Simulation summary

CdZn2I6 (space group Fdd2), (111) surface by r2SCAN+rVV10 => E_surf 0.1 J m⁻²
ScTiTe2 (space group P-3m1) by DFT (r2SCAN) => net spin moment 0.0 Bohr magnetons per atom
Mg4VO5 (space group R-3m) by r2SCAN+U => cell volume per atom 9 Å³/atom
Ag8Nb9S17F (space group P63mc) by r2SCAN+rVV10 => E_form -1.0 eV/atom
MgMoO4 (space group C2/m) by DFT (r2SCAN) => crystal density 2.66 g/cm³, energy above the convex hull of competing phases 31 meV atom⁻¹, atomization energy per atom 5.58 eV/atom
Ag4ZnP12 (space group P21/c) by DFT (r2SCAN) => crystal density 4.51 g/cm³, energy above the convex hull of competing phases 26 meV atom⁻¹, atomization energy per atom 3.23 eV/atom
Ti4GeN2 (space group Cmcm), (130) face by DFT (r2SCAN) => E_surf 1.6 J m⁻²
Mn2Fe3Al3 (space group Cmmm) by DFT (r2SCAN) => net spin moment 1.6 Bohr magnetons per atom
rock-salt HfN (space group Fm-3m) by DFT (r2SCAN) => room-temperature resistivity 16 μΩ·cm [observed: resistivity = 33 μΩ cm (rock-salt, bulk, approximate)]
BaPdCu (space group P-6m2), (0001) surface by DFT (LDA) => work function 2.0 eV
Ca2PbO4 (space group Pbam), temperature: 300 by Boltzmann equation in r2SCAN+rVV10 => Tr(κL)/3 at room temperature from DFT (r2SCAN) and the Boltzmann transport equation 8.72 W/m-K, lattice thermal conductivity along the least conductive direction at room temperature (dispersion-corrected r2SCAN) 6.70 W/m-K, r2SCAN+rVV10 anisotropy ratio (max/min) of the lattice thermal conductivity at room temperature 1.9, mean phonon Γ/ω (r2SCAN+vdW, 300 K) 1.7 %, relative coherence contribution to the lattice thermal conductivity at room temperature (BTE, r2SCAN) 3.76 %
chalcopyrite ZnSnAs2 (space group I-42d), no spin by r2SCAN+rVV10 => theoretical band-gap energy 0.4 eV [observed: ZnSnAs2 (I-42d): band gap = 0.7 eV (polycrystal, thermal gap from Arrhenius slope of high-temperature conductivity)]
InS (space group Immm) by hybrid DFT (HSE06) => theoretical smallest direct gap 2.25 eV, theoretical band gap with SOC 2.14 eV [observed: InS (Pnnm): band gap = 1.9 eV (single crystal, 300 K, optical measurements); InS (orthorhombic, Pnnm): smallest direct gap = 2.58 eV (single crystal, 10 K, optical absorption)]
CuBSeS (space group Cc) by DFT (r2SCAN) => theoretical smallest direct gap 1.65 eV
Ca2AlGeO6 (space group P21/c) by r2SCAN+rVV10 => crystal density 4.46 g/cm³, atomization energy per atom 5.68 eV/atom, electronic density of states at the Fermi level N(EF) 0.361 per eV per atom
LuInS2 (space group R-3m) by DFT (r2SCAN) => cell volume per atom 25 Å³/atom
SnSe (space group P63/mmc) by r2SCAN+rVV10 => crystal density 6.05 g/cm³, energy above the convex hull of competing phases 117 meV atom⁻¹, atomization energy per atom 3.45 eV/atom, electronic density of states at the Fermi level N(EF) 0.17 per eV per atom [observed: SnSe (Pnma): density = 6.179 g/cm³, cohesive energy = 3.21 eV per atom (heats of formation)]
Sr2Mn2BiSbH2 (space group P4mm) by hybrid DFT (HSE06) => cell volume per atom 23 Å³/atom
PTeI (space group R3m) by HSE06+D3 => cell volume per atom 28 Å³/atom
As4S3 (space group R3) by r2SCAN+rVV10 => crystal density 3.27 g/cm³, energy above the convex hull of competing phases 53 meV atom⁻¹, atomization energy per atom 3.15 eV/atom [observed: As4S3 (α-dimorphite, Pnma): density = 3.57 g/cm³ (X-ray density, X-ray diffraction)]
NiAs-type ScTe (space group P63/mmc), wavelength: 633, thickness: 10 by r2SCAN+rVV10 => smallest eigenvalue of the plasma frequency tensor 2.76 eV, second-largest principal plasma energy ħω_p as a fraction of the largest 0.71, optical reflectance for 633 nm light 28 %, plasmonic quality factor −ε1/ε2 at 633 nm 0.00, L* 55, a* (+ red, − green) 7
Mg2SiO4 (space group Fd-3m) by DFT (r2SCAN) => lattice thermal conductivity along the most conductive direction at room temperature (BTE, r2SCAN) 33.37 W/m-K, ratio of lattice thermal conductivity to coefficient of linear thermal expansion at room temperature (r2SCAN) 5.05 MW/m
AsSe2 (space group P-3m1) by DFT (r2SCAN) => second-largest principal plasma energy ħω_p as a fraction of the largest 1, flat-surface solar absorptance 54 %, daylight transmittance at a film thickness of 10 nm 43 %, plasmonic quality factor −ε1/ε2 at 633 nm 0.00, optical reflectance for 633 nm light 32 %, reflectance difference between polarizations at 633 nm 0 points
CdAu2SnS4 (space group C2/c) by HSEsol => net spin moment 0.0 Bohr magnetons per atom
ordered Ga0.5Al0.5N (space group I-42d) by r2SCAN+rVV10 => cell volume per atom 11 Å³/atom
Y2TcRuBeB3 (space group Pc), (010) face by DFT (r2SCAN) => work function 4.1 eV
Li2Sr5Ca10Si4S18 (space group P3m1) by r2SCAN+rVV10 => net spin moment 0.0 Bohr magnetons per atom
YCrO4F (space group C2/m) by DFT (r2SCAN) => crystal density 3.56 g/cm³, energy above the convex hull of competing phases 4 meV atom⁻¹, atomization energy per atom 5.70 eV/atom
BaLaLuTiO6 (space group Pc) by DFT (r2SCAN) => G-modulus 77 GPa, Young modulus 200 GPa
HgNiO2 (space group R-3m), temperature: 300, mass of: Hg, mass: 23.0 by Boltzmann equation in r2SCAN+U, with Hg's mass set to 23 => average frequency-normalised phonon broadening at room temperature from Boltzmann transport in r2SCAN+U with a modified mass for one element 1.15 %, relative coherence contribution to the lattice thermal conductivity at room temperature (BTE, r2SCAN+U, mass of one element modified) 0.76 %, proportion of heat-carrying phonon scattering caused by 4-phonon interactions at room temperature (Peierls-Boltzmann equation, r2SCAN with a Hubbard U correction, one element assigned a different mass) 4.9 %, phonon MFP at 50% κL accumulation at room temperature from the r2SCAN+U BTE with the atomic mass of one element modified 44.6 nm
GaAlO3 (space group Pna21) by DFT (r2SCAN) => electron effective mass for density of states calculations 0.35 m_e, valence-band DOS effective mass 13.02 m_e, minimum energy separation to the next conduction band for states near the CBM 1.64 eV, minimum directional electron effective mass 0.35 m_e, electron effective mass in the heaviest direction 0.37 m_e, magnitude of the exchange splitting of the conduction band edge 0.00 eV
CuAl3Sb2Te2 (space group Pmc21) by hybrid DFT (HSE06) => theoretical smallest direct gap 1.66 eV, theoretical band gap with SOC 1.47 eV